Simulation summary

Calculations on SnSi7C8 [Cm, No. 8] (biaxial ε∥ = +1%, (001) plane) with MACE-MPA-0+D3(BJ) (machine-learned potential) yield a cell volume per atom of 11.1 Å^3/atom. Calculations on w-BN with DFT-PBEsol yield a calculated bandgap of 5.02 eV. Measurements on BN (hexagonal, P63/mmc) find a band gap of 6.4 eV (approximate). With r²SCAN+D3(BJ)-ATM, we obtain for HfSnO4 [Pmma, No. 51] a cell volume per atom of 20.2 Å^3/atom. Calculations on BiNbO4 [Cmmm] with DFT-r2SCAN yield a cell volume per atom of 14.1 Å^3/atom. When BiNbO4 (P-1) is measured, the volume is 13.55 Å³/atom (diffraction).